Computed values

We ran GGA-PBEsol on BeZnTe2 (P-4m2) (+1.5% uniaxial strain along [001], other dimensions held) and found that its static dielectric constant is 10.2.
Measurements on unstrained GaS (β, P63/mmc) find a highest zone-centre phonon of 360.7 cm⁻¹ (293 K, A1g, Raman-active modes, Raman scattering). When β-GaS (+1% uniaxial strain along [11-20]) is calculated with SevenNet-0+D3(BJ) (machine-learned potential) (remark: without LO-TO splitting), the highest phonon wavenumber at q = 0 (without LO–TO splitting) is 330 cm^-1.
As measured, TiNbCN (alloy, Fm-3m) has a Young's modulus of 460 GPa (sound velocity) and a Poisson's ratio of 0.22 (sound velocity). When TiNbCN (Pmma) is calculated with GGA-PBEsol, the DOS within ~0.2 eV of E_F is 0.340 states/eV per atom, the isotropic shear modulus μ (Hill approximation) is 151.3 GPa, the Hill-averaged Young's modulus is 389.3 GPa, the Hill-averaged Poisson ratio is 0.286, the longitudinal acoustic velocity (polycrystalline average) is 8.631 km s⁻¹ and the aggregate shear-wave velocity V_S is 4.723 km s⁻¹.
When AgTeO (P1, No. 1) (-3% biaxial strain in the (001) plane) is calculated with r2SCAN-L, the volume per atom is 20.2 Å³ per atom.
Experiment gives unstrained InAs (F-43m) a highest zone-centre phonon of 216.3 cm⁻¹ (Raman line scan). We ran GGA-PBEsol on rock-salt InAs (Fm-3m) (-1.5% uniaxial strain along [110]) (remark: without LO-TO splitting) and found that its highest phonon wavenumber at q = 0 (without LO–TO splitting) is 128 cm^-1.
When Sr2MnSeO6 (I4/m) is calculated with PET-OMat-S (machine-learned potential) (remark: not the ground state), the lowest zone-center optical phonon frequency (negative if imaginary) is 29.10 cm^-1.
We ran TASK on NaPbCl3 (Pm) and found that its theoretical direct band gap is 5.367 eV.
When Ba2NaAuO4 (P4/mmm, No. 123) is calculated with CAM-B3LYP, the theoretical bandgap is 6.04 eV.